Simulation summary

compound, space group, case, functional, remark, highest zone-center phonon [cm⁻¹], observed
Ba2HgO2Br2, No. 12, +1.2% uniaxial deformation along [001], GGA-PBEsol, without LO-TO splitting, 583, -
Lu2Al2GaN5, No. 166, -3.6% axial strain along [1-100] at fixed cross-section, r²SCAN, without LO-TO splitting, 761, -
SnGe, No. 12, 8 GPa, GGA-PBEsol, without LO-TO splitting, 307, -
CsLuSeTe, No. 160, -, GGA-PBEsol, without LO-TO splitting, 157, -
ScZrPSe, No. 160, -, GGA-PBEsol, without LO-TO splitting, 385, -
Sr2Rh, Fm-3m, -, optB88-vdW, without LO-TO splitting, 134, -
Zr3NbV4Ge4, No. 107, -, PET-MAD-S 1.6 (machine-learned potential), without LO-TO splitting, 300, -
Mg4BiPN6, No. 8, -, PET-OMat-S+D3(BJ) (machine-learned potential), without LO-TO splitting, 903, -
LuSc3N4, No. 123, -, PET-OMAD-S (machine-learned potential), without LO-TO splitting, 614, -
HgF2, P3m1, -, rVV10, without LO-TO splitting, 281, -
CdSrBiAsO6, No. 146, -, PET-MAD-S 1.6 (machine-learned potential), without LO-TO splitting, 695, -
SnSi5, No. 119, 3 GPa, r²SCAN, without LO-TO splitting, 502, -
BiMoN3, No. 63, lattice parameters set to YMoN3 values, SevenNet-l3i5 (machine-learned potential), without LO-TO splitting, 756, -
HfTi3Mo2Pt2, I4mm, -, r²SCAN, without LO-TO splitting, 298, -
PtPbBiO6, P312, -, GGA-PBEsol, without LO-TO splitting, 554, -
SnHfGe2, P3m1, -, r²SCAN, without LO-TO splitting, 235, -
FeC2N2S2, No. 12, +0.75% uniaxial deformation along [100], rVV10, not the ground state; without LO-TO splitting, 2047, -
SrPd2In, No. 194, -0.5% uniaxial deformation along [11-20], PET-OMat-S (machine-learned potential), without LO-TO splitting, 173, -
NbNiSi, No. 74, -, GGA-PBEsol, without LO-TO splitting, 497, -
MgCd2Se3, Cmc21, -, WC, without LO-TO splitting, 290, -
SrIrGe3, No. 107, -, HSE, without LO-TO splitting, 242, -
InAl5N6, No. 156, -, GGA-PBEsol, without LO-TO splitting, 838, -
Cu3Ga3S3Te2Se, No. 157, -, r2SCAN+D3(BJ), without LO-TO splitting, 339, -
GaAlNSb, No. 31, -, MACE-MPA-0 (machine-learned potential), doubtful: it relaxed to a cell whose proportions differ from the given one's by over 8%; without LO-TO splitting, 487, -
L10 AuCu, P4/mmm, -1.6% uniaxial strain along [001], GGA-PBEsol, without LO-TO splitting, 205, -
diplatinum silicide, No. 139, -2.4% biaxial strain parallel to (100), r²SCAN, without LO-TO splitting, 364, -
zircon-type scandium phosphate, -, -, GGA-PBEsol, without LO-TO splitting, 1061, -
TaSn3Se8, P2/m, -, r2SCAN+D3(BJ), without LO-TO splitting, 259, -
Pt5SnP, No. 123, -, DFT-LDA, without LO-TO splitting, 364, -
SiGe, No. 187, strained +2.4% in shear between [0001] and [11-20], Tersoff (force field), without LO-TO splitting, 503, "Si0.5Ge0.5 (diamond-type random alloy, Fd-3m): highest zone-centre phonon 490 cm⁻¹ (film, 300 K, Raman scattering)"
ThO2, Fm-3m, -2.25% uniaxial strain along [111], GGA-PBEsol, without LO-TO splitting, 461, "ThO2 (Fm-3m): highest zone-centre phonon 466 cm⁻¹ (by Raman spectroscopy, on a single crystal)"
nickel diselenide, No. 164, -1.2% biaxial strain parallel to (0001), vdW-DF-cx, without LO-TO splitting, 278, -